TaMoSn₂S₈ (space group Pmm2)
functional: r2SCAN+D3(BJ)
computed band gap: 0.00 eV

NiCuAl6 (space group P-6m2), at 3 GPa
functional: DFT (LDA)
ΔV/V_0: -2.755 %

Cd6S2SeTe3 (space group Cm)
functional: DFT (PBEsol)
formation energy from the elements: -0.44 eV/atom

Sr₂ZrRuO₆ (space group I4/m)
functional: r2SCAN+rVV10
remark: doubtful: the average over energy may be far from the value at the Fermi level itself, and can even change the other way
electronic DOS in a window of about ±0.2 eV centered on the Fermi energy: 0.276 states/eV per atom

PtTiSi (space group F4̄3m)
functional: DFT (PBEsol)
mean Fermi speed: 1.856 10⁵ m/s
maximum site-projected spin moment: 0.138 μB

NbTi2MoS8 (space group P-6m2), -0.8% uniaxial strain along [11-20]
functional: PBE+D3(BJ)
computed band gap: 0.00 eV

cubic Li₂S, +1% equibiaxial strain in (001)
functional: CHGNet 0.3.0+D3(BJ) (machine-learned potential)
average volume per atom: 14.3 Å^3/atom
lab value: unstrained Li2S (Fm-3m): volume = 15.62 Å³/atom (diffraction)

Ta₂PdSe₆, two-dimensional (2D) nanosheet
functional: DFT (PBEsol)
electronic DOS in a window of about ±0.2 eV centered on the Fermi energy: 0.169 states/eV per atom

Cd₂PI (space group P3m1), -2.4% equibiaxial strain in (0001)
functional: DFT (LDA)
remark: without LO-TO splitting
ω_max(Γ): 320 1/cm

TiSiC₂ (space group P6₃mc)
functional: DFT (PBE)
Hill shear modulus: 75.77 GPa
modulus of elasticity (Hill average): 199.2 GPa
elastic constant C11: 331.3 GPa
elastic constant C12: 108.5 GPa
elastic constant C13: 93.68 GPa

Mn₃TeO₆ (space group R3̄), -1% equibiaxial strain in (0001)
functional: MACE-MPA-0 (machine-learned potential)
remark: not the ground state
average volume per atom: 12.6 Å^3/atom
lab value: unstrained Mn3TeO6 (R-3): volume = 12.11 Å³/atom (293 K, diffraction)

Al2AsSb (space group R3m), +2.4% biaxial strain in the (10-10) plane
functional: DFT (PBE)
unit cell dimension c: 21.27 angstrom
volumetric mass density: 3.752 g/cm3
average nearest-neighbor distance: 2.566 angstrom
minimum first-shell distance around Sb: 2.650 angstrom
first-shell Sb bond distance (max.): 2.740 angstrom
out-of-plane strain normal to (101̄0): -1.439 %